B3LYP gives Cr$_{23}$C$_{6}$ in #225 a formation energy of 0.20 eV/atom. Experiment gives Cr23C6 (Fm-3m) a formation enthalpy of -328.4 kJ/mol (cubic, 298 K).
MACE-MPA-0 (a learned potential that was trained on PBE), at its own relaxed structure and not DFT's predicts that trigonal magnesium antimonide has a formation energy of -0.36 eV/atom. Experiment gives it a formation enthalpy of -68.1 kcal/mol.
r2SCAN+D4 gives Ba2 Cu1 O6 Te1 in C2/m a spin moment of Cu of 0.65 μB.
LDA gives Li$_{2}$GeO$_{3}$ (lithium metagermanate) in #36 (remark: the highest of several in any direction) a LO phonon at Γ of 899 cm⁻¹.
vdW-DF2 predicts that nitinol austenite has an elastic constant C33 of 154 GPa, an elastic constant C44 of 37.3 GPa and an elastic constant C66 of 37.3 GPa. In the lab, it shows a C44 of 40 GPa (B2).
HSE06+D3 predicts that Ba$_{2}$Cu$_{3}$O$_{4}$Cl$_{2}$ in #139 has a lattice constant a of 5.495 Å and a lattice constant c of 13.351 Å. As measured, Ba2Cu3O4Cl2 (I4/mmm) has a = 5.519, c = 13.834 Å (single crystal, single-crystal X-ray diffraction).
PBE0 gives rock-salt sodium chloride in #225 a Debye temperature of 313 K. Measurements on it find a Debye temperature of 320 K (calorimetric, limit T to 0 K).
PBEsol predicts that CsB3O5 in P212121 has a volume of 13.6 Å³/atom. Measurements on it find a volume of 13.35 Å³/atom (diffraction).
AM05 predicts that AlB2-type chromium diboride in #191 has a formation energy of -0.40 eV/atom. In the lab, it shows a formation enthalpy of -31 kcal/mol (C32, hexagonal).
r2SCAN+D4 predicts that alpha-chromia has an elastic constant C33 of 363 GPa, an elastic constant C44 of 159 GPa and an elastic constant C66 of 108 GPa. In the lab, Cr2O3 (R-3c) shows a C33 of 362 GPa (eskolaite, 298 K) and a C44 of 159 GPa (single crystal).
vdW-DF-cx predicts that antifluorite rubidium oxide has a volume of 25.2 Å³/atom. When Rb2O (Fm-3m) is measured, the volume is 25.52 Å³/atom (diffraction).
optB86b-vdW predicts that 3R-zirconium dichloride in #160 has a lattice constant a of 3.380 Å and a lattice constant c of 19.382 Å. As measured, it has a = 3.38 Å (3-layer polytype).